DFT results

hexagonal Er2Fe12P7 [P-6]
functional: PBE
formation energy: -0.74 eV/atom

eitelite Na2MgC2O6, at 7.5 GPa
functional: PBE
volume: 9.9 Å³/atom
lab value: Na2MgC2O6 (R-3) at ambient pressure: volume = 10.54 Å³/atom (diffraction)

ZnSiO3 [Ibam], -0.75% biaxial strain in the (001) plane
functional: PET-OMAD-S (machine-learned potential)
volume: 13.7 Å³/atom
lab value: unstrained ZnSiO3 (C2/c): volume = 11.05 Å³/atom (diffraction)

rhombohedral RbBe2BO3F2 [R32]
functional: PBE
volume: 13.2 Å³/atom
lab value: volume = 12.53 Å³/atom (293 K, diffraction)